{"compound": "Hf2Ga3", "space_group": "Cmcm", "system": "-0.75% uniaxial strain along [010]", "method": "PET-OMat-S (machine-learned potential)", "V/N [Å^3/atom]": 17.9, "experiment": "unstrained Hf2Ga3 (Fdd2): volume = 17.53 Å³/atom (diffraction)"}
{"compound": "CdHg4Se2Te3", "space_group": "No. 12", "system": "P = 3 GPa", "method": "PET-MAD-S 1.6 (machine-learned potential)", "V/N [Å^3/atom]": 25.3}
{"compound": "WRu2Ni3Al4 intermetallic", "space_group": "No. 99", "system": "under uniaxial strain of +3% in the [110] direction", "method": "r2SCAN", "V/N [Å^3/atom]": 12.9}
{"compound": "Ge2CdBr6", "space_group": "No. 162", "method": "r2SCAN+rVV10", "V/N [Å^3/atom]": 29.1}
{"compound": "Pb2SeS", "space_group": "P-4m2", "method": "HSEsol", "V/N [Å^3/atom]": 36.8}
{"compound": "Sc2NiAl3 intermetallic", "space_group": "No. 166", "method": "TM", "V/N [Å^3/atom]": 16.4}
{"compound": "Li2ThBi2 intermetallic", "space_group": "No. 164", "system": "P = 3 GPa", "method": "LDA+SOC", "V/N [Å^3/atom]": 25.0}
{"compound": "W8Pt", "space_group": "I4/mmm", "method": "PBEsol", "V/N [Å^3/atom]": 15.7}